DFT results

MS2 predicts that In2PAs in P21/m has a calculated band gap of 0.6 eV.

DFT-HSE06 gives Ba2MgH6 in P-3m1 a calculated band gap of 3.9 eV.

DFT-HSE06 predicts that CGe2Si5 in I-42m (+0.75% shear strain between [110] and [001]) has a calculated band gap of 0.7 eV.

HISS gives Zr2VMo2 in R-3m (in the Ti2VMo2 lattice) a calculated band gap of 0.0 eV.

rSCAN gives Ca2SnSe2S in Imm2 (+2.25% biaxial strain in the (001) plane, other dimensions held) a calculated band gap of 1.6 eV.

B1WC predicts that Tl2In3P3S3 in Pm has a calculated band gap of 1.3 eV.

DFT-HSE06 predicts that Li4CuNCl2 in Immm has a calculated band gap of 2.5 eV.

When AgAlO2 (Pna21) is measured, the band gap is 2.83 eV. mBJ gives orthorhombic AgAlO2 a calculated band gap of 2.3 eV.

HISS predicts that ZrInGa2 in I-4m2 has a calculated band gap of 0.0 eV.

DFT-HSE06 gives Mo5Nb3 in P4/mmm a calculated band gap of 0.0 eV.

PBEsol+DMFT predicts that LaYCoNiSe6 in R3 has a calculated band gap of 0.0 eV.

DFT-HSE06 predicts that Ir3Cu in P4/mmm has a calculated band gap of 0.0 eV.

DFT-PBEsol gives GeSnO4 in Cmmm a calculated band gap of 0.9 eV.

CAM-B3LYP gives Bi2WO6 in Aea2 (uniaxial [010] strain of -1.5%) a calculated band gap of 6.2 eV.

DD-RSH-CAM gives LuTaN2O in Pmc21 (in the LaTaN2O lattice) a calculated band gap of 2.7 eV.

DFT-HSE06 gives Pb4SnS4Se in R3m a calculated band gap of 0.6 eV.

RS-DDH+SOC gives CaZn5O6 in C222 a calculated band gap of 3.5 eV.

DFT-HSE06 gives RbScSe2 in R-3m a calculated band gap of 2.3 eV.

GW (G0W0 from r²SCAN) predicts that AlSiCN in P3m1 (at 4 GPa) has a calculated band gap of 4.7 eV.

r²SCAN+D3(BJ) gives Ge2SnS2Se4 in P3m1 a calculated band gap of 0.2 eV.

DFT-r2SCAN predicts that SrNb2Se6 in C2/m has a calculated band gap of 0.8 eV.

DFT-HSE06 predicts that Ga2Al3PN4 in R3m has a calculated band gap of 0.0 eV.

When unstrained Cu2ZnSiTe4 (tetragonal, I-42m) is measured, the band gap is 1.47 eV. HISS+SOC predicts that stannite-type Cu2ZnSiTe4 ((100) plane strained biaxially by +1.2%) has a calculated band gap of 1.2 eV.

DFT-HSE06 predicts that Ca4LaB3O10 in Cm (at 10 GPa) has a calculated band gap of 6.5 eV.

DFT-PBEsol gives YTiCu in P4/nmm a calculated band gap of 0.0 eV.

PBE0-1/3 gives KNaZn2P2 in P-3m1 a calculated band gap of 3.1 eV.

GLLB-SC gives Pb2Sn2S3Se in Cm a calculated band gap of 0.6 eV.

DFT-HSE06 gives BaSr3In4N4 in I4mm a calculated band gap of 0.0 eV.

sX-LDA predicts that GeSi5 in Imm2 has a calculated band gap of 0.8 eV.

MS2 predicts that CaCdSe2 in P4/mmm has a calculated band gap of 0.0 eV.

In the lab, ZnSnO3 (R-3) shows a band gap of 3.7 eV (powder, optical absorption). evGW@r²SCAN predicts that ilmenite-type ZnSnO3 in R-3 has a calculated band gap of 4.0 eV.

DFT-HSE06 gives LiInSi2O6 in C222 a calculated band gap of 5.3 eV.